Simulation summary

Sr3Al2O5Cl2 (space group I4/mmm) was studied in DD-r2SCANH with spin-orbit coupling, where its computed band gap equals 6.99 eV.
NaAl2F7 (space group Imma) was studied in r2SCAN meta-GGA, where its D_calc equals 2.90 g/cc, its E_hull (compound itself excluded from the hull) equals 16 meV/atom and its cohesive energy per atom equals 5.14 eV per atom.
Within DFT (PBE), a (010)-oriented orthorhombic Sr4RbGe5 surface (space group Cmcm) is found to have a work function φ of 1.50 eV.
monoclinic SnNa2Se3 (space group Cc) was studied in r2SCAN+rVV10, where its net magnetic moment μ equals 0.00 μ_B/atom.
Within r2SCAN meta-GGA, a (121)-oriented orthorhombic Cu4Zr3Ge4 surface (space group Immm) is found to have a r²SCAN adsorption energy E_ads of molecularly adsorbed NH3 of -1.30 eV.
Within r2SCAN+D4, kawazulite (Bi2Te2Se) is found to have a formation energy from the elements of -0.35 eV per atom. In the lab, it shows a formation enthalpy of -101.6 kJ/mol (powder, 298 K, EMF of concentration cells).
Within DFT (PBEsol), Br-terminated Si-face 3C-SiC(111) under −2.4% strain (remark: counted from the hydrogen-terminated face) is found to have a change in surface stress of -10.6 N/m.
Within r2SCAN meta-GGA, cubic Ga3Zr (space group Pm-3m) is found to have a net magnetic moment μ of 0.00 μ_B/atom.
Within r2SCAN meta-GGA, MgCu2 (space group Fd-3m) is found to have an atomic volume of 14.0 Å3/atom. When MgCu2 (Fd-3m) is measured, the volume is 14.42 Å³/atom (diffraction).
trigonal Cd3Pt2 (space group P-3m1) was studied in r2SCAN+rVV10, where its formation energy from the elements equals -0.31 eV per atom.
Within r2SCAN meta-GGA, orthorhombic Al4TbSr (space group Pmma) (remark: 4f moments left out) is found to have a net magnetic moment μ of 0.00 μ_B/atom.
Within VASP (PBE-D3), the SiO2 molecular sieve with the ATO structure at 8 bar and 340 K (20% Xe, balance Kr, regeneration at 0.02 bar) is found to have a working capacity Δq of 0.694 mmol/g.